Computed values

According to hybrid DFT (HSE06), NbZrCN in R3m (on the lattice of VZrCN) has a lowest optical-branch frequency at the BZ center (negative for an imaginary mode) of 202.7 cm-1.
At the hybrid DFT (HSE06) level, trigonal SrLaPt2Ga2 in P-3m1 shows a ΔEf of -1.00 eV/atom.
At the r2SCAN+rVV10 level, rhombohedral BiGa3Te6 in R3m (on the lattice of BiSb3Te6) shows a mean NN distance of 2.905 Å and a mean distance d_avg of the 6 nearest atoms from the Ga site of 2.945 Å.
According to SevenNet-0 (machine-learned potential), triclinic Nb3VO10 in P1 has a volume of 22.5 Å³ per atom.
According to DFT (r2SCAN), cubic W2CrFe in Fm-3m (on the lattice of Ta2CrFe) has a lowest optical-branch frequency at the BZ center (negative for an imaginary mode) of 149.1 cm-1.
At the r2SCAN+D3(BJ) level, InAlTe3 in P21/m (+2.4% shear strain between [010] and [001]) shows a lowest optical-branch frequency at the BZ center (negative for an imaginary mode) of 20.27 cm-1.
Measurements on unstrained LaVO4 (P21/c) find a volume of 13.91 Å³/atom (diffraction). At the PET-OMAD-S+D3(BJ) (machine-learned potential) level, t-lanthanum vanadate (+2% uniaxial strain along [001]) shows a volume of 15.2 Å³ per atom.
According to DFT-LDA, tetragonal In4Sn2SeS in I-4 has a ΔEf of -0.22 eV/atom.